First-principles data

Calculations on NaAg2PCl6 [R3] with rev-vdW-DF2 yield an electron effective mass of 1.34 m_e.

With vdW-DF3-opt2, we obtain for copper germanium selenide (Cu2GeSe3) [Cm] a density of states within about 0.4 eV of the Fermi level of 0.431 states/eV per atom.

Calculations on wurtzite copper hydride (+2.4% biaxial (0001) strain at constant perpendicular cell length) with PBEsol yield a mean distance to the nearest neighbour of 1.737 Å, a shortest distance from Cu to its first shell of neighbours of 1.737 Å and a longest distance from Cu to its first shell of neighbours of 1.749 Å.

Calculations on Sc6Ru3Pt2 [Immm] with PBEsol+DMFT yield a largest lasting moment of a d shell in the paramagnet of 0.048 μB, a largest instantaneous moment of a d shell of 1.421 μB and a mass enhancement of the quasiparticles of 1.026.

Calculations on C13H10N4O5 [C2] with rVV10 yield a volume of 9.6 Å³/atom. Experimentally, it has a volume of 9.89 Å³/atom (120 K, diffraction).

With PET-OMat-S (machine-learned potential), we obtain for TaMoRh8 [Cmmm] ((001) in-plane biaxial strain of +2%) a volume of 14.9 Å³/atom.

Calculations on Gd4BiSbS4 [P4/mmm] with HISS yield a density of states within about 0.2 eV of the Fermi level of 0.264 states/eV per atom, a spin polarisation near the Fermi level of 4.40 % and a largest spin moment on one atom of 7.021 μB.

With HSE06, we obtain for Hf2NbMo3 [R-3m] ((0001) in-plane biaxial strain of -1%) a volume of 18.0 Å³/atom.